DFT results

With HISS, we obtain for Ta2Ir5RuGe4 [I4/mmm] a theoretical band-gap energy of 0.00 eV.
Calculations on nitrogen (N) [P4_2/mnm] with LDA yield a theoretical band-gap energy of 6.32 eV. Experimentally, N2 (Pa-3) has an optical gap of 8.5 eV (film, 6 K, VUV absorption).
Calculations on Hf2Zr5C3N4 [R3m] (at a pressure of 4 GPa) with r2SCAN yield a theoretical band-gap energy of 0.00 eV.
Calculations on chalcopyrite AgInS2 [I-42d] (-1% uniaxial strain along [110]) with HSE06 yield a theoretical band-gap energy of 1.55 eV. In experiments on unstrained AgInS2 (chalcopyrite, I-42d), the band gap is 1.9 eV.
Calculations on InHfZr2N4 [P2/m] with HSE06 yield a theoretical band-gap energy of 0.00 eV.
With BLYP, we obtain for Mo4Fe [I4/m] a theoretical band-gap energy of 0.00 eV.
Calculations on LiAgIn2Se4 [Ama2] with HSE06 yield a theoretical band-gap energy of 0.24 eV.
With evGW0@PBEsol, we obtain for CSe2 [P42/mnm] (started as P42/mnm) a theoretical band-gap energy of 5.04 eV.